Calculated properties

With DFT-PBEsol, we obtain for Ag2CuAl (P3m1) a mean atomic volume of 15.0 Å3/atom.
With LAK, we obtain for the (100) surface of SnSiO4 (P-421m) (9.1 Å film) an ionization potential (IP) of 7.76 eV.
When Al2ZnO4 (Fd-3m) is measured, the refractive index is 1.78 (single crystal, at 589 nm, 298 K). With DFT-PBE, we obtain for Al2ZnO4 spinel (Fd-3m) an average high-frequency dielectric constant of 3.455, a long-wavelength index of refraction (isotropic average) of 1.859 and a birefringence (n_e − n_o) of 0.000.
Experiment gives GeSe (Pnma) a smallest direct gap of 1.52 eV (nanostructure, 4 layers, diffuse reflectance). Calculations on a 2D sheet of α-GeSe (2L) with DFT-PBEsol yield a calculated direct gap E_g,dir of 0.960 eV.
Calculations on a neutral Bi-on-Te antisite (BiTe) in a sheet of Bi2Te2Se (35-atom simulation cell) with TPSS yield a net μ_spin per cell of 0.992 Bohr magnetons and a largest on-site spin moment of 0.145 Bohr magnetons.
Calculations on the neutral O vacancy (VO) (6-fold site) in barium strontium niobium oxide (BaSrNb2O6) (P4/mmm) (30-atom supercell, elemental reference states) with WC (remark: doubtful: it includes the strain energy of another functional's geometry) yield a defect formation enthalpy ΔH_f of 6.60 eV.
With DFT-PBE, we obtain for a (11-20) slab of yttrium scandium indium nitride (YScInN3) (P3m1) (5.0 Å thick) an ionization potential (IP) of 3.57 eV.
In experiments on bulk RbCl (NaCl type, Fm-3m), the band gap is 8.2 eV. With hybrid DFT (HSE06), we obtain for B1 RbCl(001) surface (16.4 Å thick) a calculated energy band gap of 6.01 eV.